Calculated properties

We ran r2SCAN on Ba2ScCrN4 in Pca21 and found that its max. atomic moment is 0.89 μB, its magnetisation μ0M is 0.09 T, its absolute value of the spin polarization at EF is 100 % and its lowest energy among non-FM spin configurations, referenced to FM is 6 meV per magnetic atom.
When monoclinic In2SiS5 in C2/m is calculated with r2SCAN+rVV10, the atomic volume is 23.6 Å³/atom.
We ran r2SCAN on monoclinic In5Ru2Mg3 in C2/m (nonmagnetic calculation) and found that its formation energy is -0.13 eV per atom.
When trigonal Nb3SrNaTe3O18 in P-3m1 is calculated with r2SCAN, the bulk modulus B is 105 GPa.
We ran PBEsol on a (31-2) slab of monoclinic Tc2MoB2 in C2/m and found that its E_vac − EF is 5.00 eV.
When tetragonal Zr2GeN4 in I-42d is calculated with r2SCAN, the atomic volume is 13.1 Å³/atom.
We ran G0W0@r2SCAN on orthorhombic GaLi3P2 in Cmce (start: r²SCAN) and found that its G0W0-corrected r2SCAN minimum direct band gap is 2.35 eV and its direct QP gap minus fundamental QP gap (G_0W_0 from r2SCAN) is 0.00 eV. As measured, it has a band gap of 2.18 eV (powder, UV-Vis reflectance).
When monoclinic InScN2 in P2/m is calculated with r2SCAN, the atomic volume is 13.9 Å³/atom.
When Zr3Ni4Bi4 in P-43m is calculated with HSE06, the calculated electronic band gap is 0.64 eV.
When orthorhombic PdCu2GeO5 in Pmma is calculated with r2SCAN, the max. atomic moment is 0.59 μB, the magnetisation μ0M is 0.00 T and the lowest energy among non-FM spin configurations, referenced to FM is -21 meV per magnetic atom.
When monoclinic Cu3BiCs2F11 in Cm is calculated with HSE06, the calculated Eg^dir is 4.42 eV, the density is 4.77 g/cm^3 and the energy relative to competing phases is 24 meV per atom.
When a (001) slab of tetragonal TiSc2N3 in I4/mmm is calculated with r2SCAN, the surface formation energy is 1.29 J/m².